Calculated properties

NaB15 in Imma by BEEF-vdW => cell volume per atom 7.9 Å^3/atom [experiment: volume 7.92 Å³/atom (diffraction)]
B1 rubidium fluoride by HSE06+D3 (remark: without LO-TO splitting) => highest Γ-point phonon frequency 165 cm-1 [experiment: highest zone-centre phonon 156 cm⁻¹ (far-infrared reflection)]
chalcopyrite-type ZGP by DFT-LDA (remark: of the electrons alone, at long wavelengths) => n 3.51, refractive index anisotropy (Δn) 0.0419 [experiment: refractive index 3.09 (chalcopyrite), size of the birefringence 0.0397 (single crystal, long-infrared value)]
EuKGeS4 in P2_1, #4 by B3LYP => cell volume per atom 28.3 Å^3/atom [experiment: volume 25.33 Å³/atom (167 K, diffraction)]